Simulation summary

r2SCAN+rVV10 run on tetragonal MgSi₄C₃N₂ (I4̄m2, #119) finished: G = 155 GPa, tensile modulus = 374 GPa
DFT-r2SCAN run on YbAl3 (P63/mmc) finished: G = 50 GPa, tensile modulus = 122 GPa [lab value: YbAl3 (Pm-3m): shear modulus 73.6 GPa (polycrystal, 295 K, resonant ultrasound spectroscopy), Young's modulus 174 GPa (polycrystal, hot-pressed, resonant ultrasound spectroscopy)]
r2SCAN+rVV10 run on orthorhombic Be₁₂Hf₁₃Te₁₂ (Pmmn, #59) finished: G = 37 GPa, tensile modulus = 92 GPa
r2SCAN+U run on orthorhombic MnUO₄ (Cmmm, #65) finished: G = 55 GPa, tensile modulus = 145 GPa
DFT-r2SCAN run on orthorhombic TaGeAs (Pnma, #62) finished: G = 103 GPa, tensile modulus = 252 GPa
DFT-r2SCAN run on orthorhombic WAl₆ (Cmcm, #63) finished: G = 56 GPa, tensile modulus = 142 GPa
DFT-r2SCAN run on orthorhombic K₂Zn₂ZrS₅ (Cmc2₁, #36) finished: G = 18 GPa, tensile modulus = 46 GPa
DFT-r2SCAN run on Zr6Si2B (P-62m) finished: G = 80 GPa, tensile modulus = 199 GPa
r2SCAN+U run on orthorhombic Ca₇Cu₈NiO₁₆ (Amm2, #38) finished: G = 45 GPa, tensile modulus = 121 GPa
DFT-r2SCAN run on trigonal BaLa₂Al₂TiO₉ (P3c1, #158) finished: G = 119 GPa, tensile modulus = 295 GPa
r2SCAN+rVV10 run on ScSnS2Br (Pnma) finished: G = 21 GPa, tensile modulus = 53 GPa
r2SCAN+rVV10 run on orthorhombic Al₄As₂S₃ (Cmc2₁, #36) finished: G = 29 GPa, tensile modulus = 72 GPa